RbPaO3 (space group Pm-3m) was studied in r²SCAN, where its formation energy per atom equals -3.4 eV per atom.
Ga₂Ge₂Li₂SSe₂Si₈ (space group P-3m1, #164) was studied in r2SCAN+rVV10, where its formation energy per atom equals -0.4 eV per atom.
Within r²SCAN, Gd₄Ge₃NiO₁₃ (space group P6₃, #173) is found to have a formation energy per atom of -2.7 eV per atom.
Zn2Te3O8 (space group C2/c) was studied in r²SCAN, where its formation energy per atom equals -1.3 eV per atom. When it is measured, the formation enthalpy is -1722 kJ/mol, or -1.373 eV/atom (powder, 298.15 K, acid-solution calorimetry in 5 N HCl).
Within r²SCAN, Al₂InN₃ (space group P4₂/mnm, #136) is found to have a formation energy per atom of -1.1 eV per atom.
BrCdF₁₅Pd₇ (space group R3, #146) was studied in r2SCAN0, where its formation energy per atom equals -1.7 eV per atom.
Within r²SCAN, Fe₃MnN₄ (space group Pmc2₁, #26) is found to have a formation energy per atom of -0.2 eV per atom.
Within r²SCAN, Mg₃₁O₆₄Pb₂Zr₁₅ (space group Pm, #6) is found to have a formation energy per atom of -3.1 eV per atom.
Within r2SCAN+rVV10, arsenic trisulfide (space group Fd-3m, #227) is found to have a formation energy per atom of -0.1 eV per atom. Experimentally, As2S3 (amorphous) has a formation enthalpy of -66.9 kJ/mol, or -0.139 eV/atom (298.15 K).
Within r²SCAN, GeIr₂NiSbZn₂ (space group P4/nmm, #129) is found to have a formation energy per atom of -0.1 eV per atom.
Within r²SCAN, ordered SrHf₀.₅Zr₀.₅O₃ (space group P2₁/c, #14) is found to have a formation energy per atom of -3.6 eV per atom.
TiNi3-type Pd₃Th (space group P6₃/mmc, #194) was studied in r²SCAN, where its formation energy per atom equals -0.9 eV per atom. Measurements on Pd3Th (P63/mmc) find a formation enthalpy of -344 kJ/mol (give or take 0.033, by high-temperature direct synthesis calorimetry).
Within r²SCAN, La3SbN (space group R-3m) is found to have a formation energy per atom of -1.2 eV per atom.
CoMgN (space group P4₂/mmc, #131) was studied in r²SCAN, where its formation energy per atom equals -0.3 eV per atom.
Within r²SCAN, In₂Ir (space group Fddd, #70) is found to have a formation energy per atom of -0.3 eV per atom.
N₁₀Pb₂Zr₁₁ (space group R-3m, #166) was studied in r²SCAN, where its formation energy per atom equals -1.7 eV per atom.
AgGaLi₂S₅Si (space group P2₁, #4) was studied in HSE, where its formation energy per atom equals -1.0 eV per atom.
LaRh2Al3 (space group P6/mmm) was studied in r²SCAN, where its formation energy per atom equals -0.9 eV per atom.
barium superoxide (space group P4₂/mnm, #136) was studied in r²SCAN, where its formation energy per atom equals -1.2 eV per atom.
Within r²SCAN, Ti9Nb9Zn17Ga37 (space group C2) (no spin) is found to have a formation energy per atom of -0.3 eV per atom.
Within r²SCAN, Sr4GeSi (space group P4/mmm) is found to have a formation energy per atom of -0.6 eV per atom.
Within r2SCAN+D4, GaAlIr2Te8 (space group P2/m) is found to have a formation energy per atom of -0.3 eV per atom.
Within r2SCAN+rVV10, Al₃AsP₂ (space group Cmc2₁, #36) is found to have a formation energy per atom of -0.7 eV per atom.
Within rev-vdW-DF2, In4O5(NO3)2 (space group P2/c) is found to have a formation energy per atom of -1.1 eV per atom.